Simulation summary

compound, symmetry, case, measured, theory, volume [Å³ per atom]
rhombohedral LaIn3Cu4O8, R-3m, -, -, DFT (r2SCAN), 14.8
tetragonal Ta2Co, I4/mcm, under biaxial strain of -3% in the (001) plane, unstrained Ta2Co (I4/mcm): volume = 15.49 Å³/atom (diffraction), r2SCAN+SOC, 14.7
tetragonal TaZnGaAl, I-4m2, -, -, rMS-RPBEl, 15.5
B19 WIr, -, -, volume = 14.78 Å³/atom (diffraction), hybrid DFT (HSE06), 14.7
orthorhombic CsZnI3, Cmc21, -, -, DFT (LDA), 39.4
tetragonal MgSn8, I4/mmm, -, -, DFT (PBEsol), 25.8
tetragonal Li2InI3, P-4m2, external pressure of 4 GPa, -, hybrid DFT (HSE06), 29.2
tetragonal Ca3Zn2Ga, P4/mmm, under biaxial strain of -1% in the (100) plane, -, r2SCAN+SOC, 24.1
orthorhombic Ta5Bi, Cmmm, -, -, r2SCAN+D3(BJ)-ATM, 18.8
tetragonal GdNi2B2C (gadolinium nickel borocarbide), I4/mmm, -, -, DFT (PBEsol), 10.7
inverse spinel ferroferric oxide, -, +3% axial strain in the [001] direction, "unstrained Fe3O4 (Fd-3m): volume = 10.51 Å³/atom (14 K, diffraction)", DFT (r2SCAN), 10.9
tetragonal BaLaAgO4, I4mm, -, -, r2SCAN+D4, 15.4
rhombohedral Tl3SbSe3, R3m, -, -, DFT (PBEsol), 29.0
monoclinic Mg3Zn3S2Se2Te2, C2, -, -, WC, 25.5
hexagonal ordered Hf0.5Zr0.5B2, P6/mmm, -, -, PET-OMAD-S (machine-learned potential), 9.9
La2NiGe3, Pmm2, -, -, BEEF-vdW, 22.7
In3PAsN, Imm2, -, -, PET-MAD-S 1.6 (machine-learned potential), 22.6
NaSe, P63/mmc, -, -, DFT (LDA), 23.3
trigonal ordered Rb0.5Na0.5ZnAs, P-3m1, -, -, PBEsol+D3, 23.5
monoclinic YSc2In3Te6, C2/m, -, -, MACE-MPA-0 (machine-learned potential), 32.3
Eu2PdCuP2, P-6m2, -, -, DFT (PBEsol), 19.2
rock-salt TiN, Fm-3m, -, volume = 9.49 Å³/atom (diffraction), DFT (LDA), 9.1
A-type yttria, P-3m1, -, Y2O3 (Ia-3): volume = 14.81 Å³/atom (diffraction), DFT (r2SCAN), 13.5
monoclinic Sr2GaTaO6 (strontium gallium tantalate), C2/m, -, "Sr2GaTaO6 (I4/m): volume = 12.27 Å³/atom (298 K, diffraction)", DFT (PBEsol), 12.2